With r2SCAN+rVV10, we obtain for K2Co(CO3)2 (P-1) a volume of 11.7 Å³ per atom.

Calculations on VFe2NiO6 (R32, no. 155) with DFT-r2SCAN yield a density of 5.38 g/cm³, an energy above competing phases of 59 meV/atom and a cohesive energy of 5.41 eV/atom.

Calculations on NiCaLiF6 (C2/c, no. 15) with DFT-r2SCAN yield a volume of 11.9 Å³ per atom.

Calculations on GaCoZr (P-62m, no. 189) with DFT-r2SCAN yield a density of 7.86 g/cm³, a cohesive energy of 4.94 eV/atom and a states at Fermi level of 0.597 per eV per atom.

With DFT-PBE, we obtain for CsCaYCl6 (F-43m) a volume of 34.8 Å³ per atom.

With G0W0 from r2SCAN, we obtain for H7O17K3S4 (P1, no. 1) a calculated excess of the least direct gap over the band gap by G0W0, before the exciton of 0.00 eV.

With DFT-r2SCAN, we obtain for ZnBe3Tc2 (P63/mmc, no. 194) an energy of formation of -0.27 eV per atom.

With DFT-PBE, we obtain for AlHo2Si2 (Immm, no. 71) a volume of 20.1 Å³ per atom. Experimentally, it has a volume of 19.78 Å³/atom (diffraction).

Calculations on Be2SiON2 (Cmc21, no. 36) with AFQMC on cohesion (against r2SCAN) yield a correction by AFQMC to the cohesive energy of -0.03 eV per atom.

With PBEsol, quasi-harmonic to first order, we obtain for GaIr2Pa (P63/mmc, no. 194) a mean linear thermal expansion at 300 K by PBEsol of 8.7 10⁻⁶/K, a mean linear thermal expansion from 300 to 1000 K by PBEsol of 9.0 10⁻⁶/K, a mean Grüneisen parameter at 300 K by PBEsol of 2.35 and a thermal pressure coefficient at 300 K by PBEsol of 5.38 MPa/K.

With DFT-r2SCAN, we obtain for tetragonal BaCoS2 (P4/nmm) a density of 4.81 g/cm³ and a cohesive energy of 4.56 eV/atom.

With DFT-HSE06, we obtain for dimagnesium titanate (Pnma, no. 62) a net moment of 0.00 μB per atom.